RPBE gives GdScS3 [Pnma] a spin moment of Gd of 6.90 μB.
revPBE+D3 predicts that Gd(NO3)(OH)2 [P2_1] has a spin moment of Gd of 6.84 μB.
PBE gives GdAg2 [I4/mmm] a spin moment of Gd of 7.00 μB.
vdW-DF3-opt2 predicts that CsGdCdSe3 [Cmcm] has a spin moment of Gd of 6.88 μB.
rev-vdW-DF2 gives GdRh [Pm-3m] a spin moment of Gd of 6.95 μB and a spin moment of Rh of 0.07 μB.
PBE0 gives barium gadolinium niobate (Ba2GdNbO6) [I4/m] a spin moment of Gd of 6.86 μB.
HSE06 gives Gd2O3 [Ia-3] a spin moment of Gd of 6.88 μB.
r2SCAN predicts that gadolinium scandate (GdScO3) [Pnma] has a spin moment of Gd of 6.69 μB.
revPBE gives Ba2GdInSe5 [Cmc2_1] a spin moment of Gd of 6.89 μB.
r2SCAN+D4 predicts that Ba3Gd2P4S16 [Pbcn] has a spin moment of Gd of 6.97 μB.
B3LYP predicts that Gd2CuO4 [I4/mmm] has a spin moment of Gd of 6.86 μB and a spin moment of Cu of 0.61 μB.
rev-vdW-DF2 predicts that GdIn3 [Pm-3m] has a spin moment of Gd of 7.00 μB.
r2SCAN gives GdPt2 [Fd-3m] a spin moment of Gd of 7.11 μB.
vdW-DF3-opt2 gives zircon gadolinium vanadate a spin moment of Gd of 6.82 μB.
HSE06+D3 gives GdCd4O(BO3)3 [Cm] a spin moment of Gd of 6.85 μB.
HSE06+D3 gives C15 GdRh2 a spin moment of Gd of 7.11 μB.
As measured, GdAlO3 (Pnma) has an ordered moment of 6.1 μB (for Gd, below 0.83 of the Néel temperature, neutron diffraction). PBEsol predicts that gadolinium aluminate perovskite has a spin moment of Gd of 6.79 μB.
vdW-DF3-opt2 gives gadolinium iron borate (GdFe3(BO3)4) [R32] a spin moment of Gd of 6.81 μB and a spin moment of Fe of 3.75 μB.
rVV10 predicts that Gd5Si3 [P6_3/mcm] has a spin moment of Gd of 7.14 μB.
LAK gives perovskite gadolinium manganite a spin moment of Gd of 6.91 μB and a spin moment of Mn of 3.33 μB.
In the lab, GdN (Fm-3m) shows an ordered moment of 7 μB (film, 79.4 nm, for Gd, SQUID saturation magnetisation). optB86b-vdW predicts that gadolinium nitride (GdN) [Fm-3m] has a spin moment of Gd of 6.86 μB.
When Gd (P63/mmc) is measured, the ordered moment is 6.44 μB (single crystal, for Gd, local 4f moment by spin density integration, below saturation at unstated measurement temperature, excludes conduction electron polarization, polarized neutron diffraction). HSE06+D3 gives alpha-gadolinium a spin moment of Gd of 7.54 μB.
BLYP gives GdPdBi [F-43m] a spin moment of Gd of 6.93 μB.
rev-vdW-DF2 predicts that orthorhombic gadolinium orthoferrite has a spin moment of Gd of 6.79 μB and a spin moment of Fe of 3.50 μB.
BEEF-vdW predicts that GdRh2Si2 [I4/mmm] has a spin moment of Gd of 7.01 μB.
AM05 predicts that K3GdF6 [P21/c] has a spin moment of Gd of 6.77 μB.
AM05 gives scheelite-type lithium gadolinium fluoride a spin moment of Gd of 6.82 μB.
r2SCAN+rVV10 gives cubic Laves phase GdFe2 a spin moment of Gd of 7.61 μB and a spin moment of Fe of 2.62 μB.
optB88-vdW predicts that Gd4GaSbS9 [Aea2] has a spin moment of Gd of 6.88 μB.
vdW-DF-cx predicts that CsGdHgSe3 [Cmcm] has a spin moment of Gd of 6.88 μB.
LAK predicts that GdPt [Pnma] has a spin moment of Gd of 7.14 μB.
rev-vdW-DF2 predicts that rock salt gadolinium arsenide has a spin moment of Gd of 6.93 μB.